Simulation summary

Calculations on fcc cobalt with DFT (PBE) yield a cell volume per atom of 11.0 Å3/atom. In experiments on it, the volume is 11.13 Å³/atom (diffraction).
Calculations on tungsten molybdenum oxide (WMoO6) (P2_1) with PET-MAD-S 1.6 (machine-learned potential) (remark: doubtful: this method may have relaxed the cell to another structure than the given one) yield a minimum optical phonon frequency ω_min at the Γ point (imaginary modes negative) of 71.04 cm^-1.
Calculations on indium gallium nitride (InGa2N3) (P3m1) with GW (G₀W₀@PBE) yield a calculated E_g (direct) of 1.226 eV.
With DFT (PBEsol), we obtain for cubic LaCoO3 (Pm-3m) (at 1.5 GPa) a magnetic moment per atom of 0.27 μB/atom. As measured, LaCoO3 (phase not stated) has a saturation moment per atom of 0.12 μB (10 K, tensile-strained epitaxial film on LSAT(110), magnetization curve).
Calculations on tantalum niobium nitride (TaNbN2) (P-6) (+1% uniaxial strain along [0001]) with PBE+rVV10L yield an electronic DOS in a window of about ±0.4 eV centered on the Fermi energy of 0.129 states/eV per atom.
With DFT (PBE), we obtain for the Ni-Mn compound NiMn (R-3m) (+3% biaxial strain in the (0001) plane) an electronic DOS in a window of about ±0.2 eV centered on the Fermi energy of 1.701 states/eV per atom and an average Fermi velocity of 2.721 10⁵ m/s.
With r2SCAN+D3(BJ)-ATM, we obtain for Zr3C2N (P6_3/mcm) a calculated electronic band gap of 0.00 eV.
Calculations on wurtzite aluminium phosphide (-2.4% biaxial strain in the (11-20) plane) with WC (remark: without LO-TO splitting) yield a highest-frequency Γ mode without LO–TO splitting of 453 cm^-1.
Calculations on Bi2Te2S (R-3m) (+1.6% biaxial strain in the (0001) plane, other dimensions held) with PBE+D3(BJ) (remark: doubtful: the gap is so narrow that the bands may be crossed or inverted) yield a calculated E_g (direct) of 0.030 eV. Experimentally, unstrained Bi2Te2S (R-3m) has a band gap of 0.22 eV (polycrystal, from the Seebeck coefficient against temperature).
With revPBE, we obtain for a two-dimensional crystal of tin vanadium oxide (Sn3V2O8) (+1.2% biaxial strain in its plane) an electron effective mass m* of 1.33 m_0.
Calculations on a two-dimensional crystal of Ge2MoCrTe6 (-1% biaxial strain in its plane) with DFT (PBEsol) (remark: doubtful: the gap is so narrow that the bands may be crossed or inverted) yield a calculated electronic band gap of 0.13 eV.
Calculations on magnesium tin arsenide (MgSnAs2) (Ima2) with MACE-MPA-0 (machine-learned potential) yield a minimum optical phonon frequency ω_min at the Γ point (imaginary modes negative) of -86.37 cm^-1.
With PBE+U, we obtain for lithium vanadium molybdenum oxide (LiVMo2O8) (C2/c) a cell volume per atom of 11.2 Å3/atom.
Calculations on gallium scandium aluminum oxide (GaScAl2O6) (I-42m) with HSE06 hybrid DFT yield a calculated E_g (direct) of 3.786 eV.
With optB88-vdW, we obtain for ReMoS2Se2 (P-6m2) (+2.4% biaxial strain in the (0001) plane) an electronic DOS in a window of about ±0.2 eV centered on the Fermi energy of 0.545 states/eV per atom.
Calculations on CdZnO2 (P3m1) with DFT (PBE) yield an energy relative to the P-4m2 phase of 17.55 meV atom⁻¹.
Calculations on In2SiGeO7 (Cm) (+1.6% uniaxial strain along [001], other dimensions held) with DFT (PBE) yield an electron effective mass m* of 0.29 m_0.
With PBE+U, we obtain for potassium chromium oxide (K3CrO3) (I-43m) a magnetic moment per atom of 0.00 μB/atom.
Calculations on InGa3AlP5 (R3m) (+2.25% biaxial strain in the (0001) plane) with r2SCAN meta-GGA yield a minimum optical phonon frequency ω_min at the Γ point (imaginary modes negative) of 50.62 cm^-1, a ⟨ε_∞⟩ of 9.216 and a zero-frequency electronic refractive index (directional average) of 3.036.
With revPBE, we obtain for a two-dimensional crystal of tin bismuth telluride (SnBi2Te4) a calculated electronic band gap of 0.78 eV.
With PBE+D3, we obtain for sulphotsumoite (Bi3Te2S) (remark: without LO-TO splitting) a highest-frequency Γ mode without LO–TO splitting of 205 cm^-1.
Calculations on YOI (P4/nmm) with PBE+D3(BJ) yield a cell volume per atom of 23.2 Å3/atom.
With DFT-LDA, we obtain for Rb6ClBr5 (C2/m) (-1% biaxial strain in the (100) plane) a calculated electronic band gap of 3.90 eV.
Calculations on Nb3Fe2CoB (Fd-3m) with DFT (PBE) yield a cell volume per atom of 13.7 Å3/atom.